According to PBE0, Al4TeSe2S [P3m1] has a theoretical lowest direct bandgap of 2.796 eV.
At the DFT (PBEsol) level, Ga$_3$PO$_7$ [R3m] shows a theoretical lowest direct bandgap of 3.395 eV.
According to rSCAN, In$_5$AlN$_6$ [P3m1] has a theoretical lowest direct bandgap of 0.379 eV.
At the HSEsol level, Ba4Ta2O9 [P63/m] (+1.2% biaxial strain in the (0001) plane) shows a theoretical lowest direct bandgap of 5.635 eV.
According to HSE06@PBE, InGaN$_2$ [P$\bar{4}$m2] ((001) biaxial strain, ε = -0.5%) has a theoretical lowest direct bandgap of 1.358 eV. Measurements on In0.5Ga0.5N (alloy, wurtzite, P63mc) find a band gap of 1.75 eV (film, 295 K, optical absorption).
According to PBE0, Ge2Bi2Te5 [R3m] has a theoretical lowest direct bandgap of 0.897 eV.
At the PBE0@PBE level, GaP shows a theoretical lowest direct bandgap of 3.390 eV. Experimentally, it has a smallest direct gap of 2.9 eV (sphalerite).
According to HSE06@PBE, CdZnSi$_2$O$_6$ [R3] (+3% [1$\bar{1}$00] uniaxial strain) has a theoretical lowest direct bandgap of 4.824 eV.
At the B3LYP level, CuGaW2O8 [C2/c] (on the lattice of CuInW2O8) shows a theoretical lowest direct bandgap of 2.077 eV.
At the vdW-DF-cx level, Hf$_3$N$_2$O$_3$ [Cmcm] (-1.5% [100] uniaxial strain) shows a theoretical lowest direct bandgap of 3.419 eV.
According to optB86b-vdW, Ge$_2$N$_2$O [Cc] (-0.5% [010] uniaxial strain) has a theoretical lowest direct bandgap of 2.712 eV.
According to HSE06 hybrid DFT, MgCdPI [P3m1] ((0001) biaxial strain, ε = -0.5%) has a theoretical lowest direct bandgap of 1.171 eV.